Calculated properties

Calculations on AsPSeTe2 (R3m) with PBE+D3(BJ) yield a bulk modulus B of 45 GPa.
Calculations on PdNiGe2 (Pmn21) with GGA-PBE yield a maximum distance from Ni to its first-shell neighbors of 2.981 angstrom.
With DFT-LDA, we obtain for Ge3Si5C4 (P3m1) (at 4.5 GPa) (remark: doubtful: the k-mesh, or the interpolation on it, may be too coarse) a mean atomic volume of 13.3 Å^3/atom.
Calculations on GdCuAl3 (I4mm) with MACE-MPA-0 (machine-learned potential) yield a formation energy per atom of -0.46 eV/atom.
Calculations on Al7GaN4P4 (Pm) (pressure: 4 GPa) with GGA-PBEsol yield a maximum distance from P to its first-shell neighbors of 2.424 angstrom and a ΔV/V of -3.168 %.
With DFT-LDA, we obtain for Hf2TaC3 (P-3m1) a formation energy per atom of -0.94 eV/atom.
Calculations on CuCrO2 (cuprous chromite) (C2/m) (-0.5% (001) biaxial strain) with PET-OMat-S (machine-learned potential) (remark: doubtful) yield a mean atomic volume of 11.4 Å^3/atom. Experimentally, unstrained CuCrO2 (R-3m) has a volume of 10.91 Å³/atom (diffraction).
With GLLB-SC, we obtain for ScTaCl8 (P2) (applied [010]–[100] shear of +4.5%) an electron effective mass of 3.25 m0.
With PET-MAD-S 1.6 (machine-learned potential), we obtain for Na2AlInSi4O12 (C2) (+2.4% biaxial strain in the (001) plane) a total energy per atom referenced to zero strain of 8.035 meV per atom and a mean in-plane stress σ∥ (positive = tensile) of 4.562 GPa.
With GGA-PBEsol, we obtain for Ba2ZrSnO6 (I4/m) a mean atomic volume of 14.3 Å^3/atom.
Calculations on Ge2Ga2Se5 (P-3m1) with PBE+rVV10L yield a DOS near EF (about ±0.2 eV) of 0.181 states/eV per atom.
Calculations on CoSi2 (cobalt disilicide) (P6/mmm) with GGA-PBE (remark: doubtful) yield a largest local magnetic moment (spin contribution) of 0.078 Bohr magnetons.
Calculations on CaPbZr2O6 (Amm2) (at 4 GPa) with GGA-PBEsol yield a mean atomic volume of 13.3 Å^3/atom.
Calculations on InGaZnO4 (R3m) (-3% uniaxial strain along [0001]) with GGA-PBEsol yield an electron effective mass of 0.19 m0. In the lab, unstrained InGaZnO4 (amorphous) shows an electron mass of 0.34 m_e.
Calculations on ordered Ge0.4Si0.6C (P3m1) with PW91 (remark: doubtful: it includes the strain energy of another functional's geometry) yield a formation energy per atom of 0.00 eV/atom.
With CHGNet 0.3.0 (machine-learned potential), we obtain for HgZn2SeTe2 (P3m1) (remark: doubtful: it relaxed to a cell whose proportions differ from the given one's by over 8%) a mean atomic volume of 29.4 Å^3/atom.